DFT results

monoclinic Ag2Sb [C2/c] was studied in DFT-PBEsol (remark: without LO-TO splitting), where its maximum zone-center phonon frequency (no LO-TO splitting) equals 138 cm^-1.
rhombohedral CaSb2HfO6 [R3] (using the CaSb2TiO6 cell parameters) was studied in DFT-r2SCAN (remark: without LO-TO splitting), where its maximum zone-center phonon frequency (no LO-TO splitting) equals 745 cm^-1.
Within PET-OMat-S (machine-learned potential), trigonal Hg3SSe2 [P3m1] (remark: without LO-TO splitting) is found to have a maximum zone-center phonon frequency (no LO-TO splitting) of 248 cm^-1.
In2O3 [Pbcn] (+1.5% biaxial strain in the (010) plane) was studied in PBE0-1/3 (remark: without LO-TO splitting), where its maximum zone-center phonon frequency (no LO-TO splitting) equals 624 cm^-1. Experiment gives unstrained In2O3 (cubic bixbyite, Ia-3) a highest zone-centre phonon of 636.2 cm⁻¹ (single crystal, 10 K, Raman spectroscopy).